First-principles data

Compound, Symmetry, Functional, Result, observed
Sc2InGa2, "P4/mbm, No. 127", r2SCAN meta-GGA, unscreened Drude plasma energy 3.54 eV; minimum unscreened ħω_p over polarizations 3.31 eV; lowest plasmon energy ħω_pl 13.91 eV; solar-weighted absorptance of an optically thick sample 45 %; luminous transmittance T_lum for a 10 nm thin film 23 %; bandwidth of hyperbolic dispersion 0.00 eV, -
Rb2Sc2UTe6, "C2/m, No. 12", r2SCAN+rVV10, formation enthalpy -1.34 eV atom⁻¹, -
VMnAs, "Amm2, No. 38", r2SCAN meta-GGA, mean atomic volume 14.1 Å³/atom, VMnAs (P4/nmm): volume = 14.97 Å³/atom (diffraction)
Zr2IrPd, "P21/m, No. 11", r2SCAN meta-GGA, "CIE 1976 lightness 77; CIELAB a* (+ red, − green) 0.00; yellowness (b*) 3; C* (CIELAB color) 3", -
BiO(IO3), Pca21, r2SCAN+rVV10, C44 43.6 GPa; C55 35.3 GPa; C66 38.7 GPa, -
TiFeCoSn, "F-43m, No. 216", r2SCAN meta-GGA, Fermi-level density of states 0.32 per eV per atom, -
LaCo2SbAs, "P4/nmm, No. 129", r2SCAN meta-GGA, mean atomic volume 18.6 Å³/atom, -
PdTi3Te6, "R-3, No. 148", r2SCAN meta-GGA, DOS at the Fermi level (SOC included) 0.50 per eV per atom, -